DFT results

With PET-OMat-S (machine-learned potential), we obtain for rhombohedral MnCo₂TiO₆ (R3) a K0 of 165 GPa.
With PBEsol, we obtain for Rb2AgMnF6 (Fm-3m) a ΔEf of -2.34 eV per atom.
Calculations on rhombohedral Li₇TaSe₆ (R3) with PBE (remark: doubtful: it includes the strain energy of another functional's geometry) yield a ΔEf of -1.06 eV per atom.
With r2SCAN, we obtain for a nanosheet of tantalum diselenide a D(E) averaged from about 0.2 eV below to about 0.2 eV above EF of 0.772 states/eV per atom.
Calculations on trigonal Cu₂InAlO₄ (P-3m1) with r2SCAN+rVV10 (remark: doubtful) yield a hole conductivity effective mass (directional harmonic mean) of 3.372 m_0.
With SevenNet-l3i5 (machine-learned potential), we obtain for orthorhombic Ga₂AlAs₃ (Imm2) (+2% biaxial strain in the (001) plane, other dimensions held) an elastic strain energy of 7.874 meV/atom and a mean in-plane normal stress in the tension-positive convention of 2.555 GPa.
Calculations on Mg4Zn3O7 (R-3m) (R-3m order with 43% unlike pairs) with PBE yield a calculated lowest direct bandgap of 2.586 eV.
Calculations on tetragonal SnWO₅ (I4mm) with LDA yield an effective mass of electrons of 1.28 m_0.
With PBE+D3, we obtain for S (P3121) a C33 of 111.2 GPa, a C44 of 9.13 GPa and a polycrystalline Poisson's ratio ν (Hill average) of 0.262. In the lab, S (amorphous, glassy) shows a Poisson's ratio of 0.379 (273 K).
Calculations on orthorhombic perovskite barium titanate with PBE yield a mean atomic volume of 13.5 Å³ per atom. As measured, it has a volume of 12.87 Å³/atom (diffraction).
With MACE-MPA-0 (machine-learned potential), we obtain for PbGeSi2O8 (P3m1) a mean atomic volume of 21.3 Å³ per atom.
Calculations on rhombohedral ordered Al₁.₅Ga₀.₅O₃ (R3) with SevenNet-l3i5 (machine-learned potential) yield a mean atomic volume of 9.1 Å³ per atom.
With PBEsol, we obtain for monoclinic ordered Ge₀.₅Si₂.₅N₄ (Pm) (-1.2% biaxial strain in the (100) plane) a mean atomic volume of 10.6 Å³ per atom.
Calculations on monoclinic ordered Hf₀.₂₅Ti₀.₇₅O₂ (P2) (+1% uniaxial strain along [001]) with MACE-MPA-0 (machine-learned potential) yield a mean atomic volume of 11.1 Å³ per atom.
Calculations on a nanosheet of niobium diselenide (+1.5% biaxial strain in its plane) with MACE-MPA-0 (machine-learned potential) yield a lowest zone-centre optic mode frequency (negative when imaginary) of 108.8 cm-1.
Calculations on hcp Ru (P63/mmc) with revTPSS yield a D(E) averaged from about 0.2 eV below to about 0.2 eV above EF of 0.776 states/eV per atom and an average vF of 6.920 10⁵ m/s.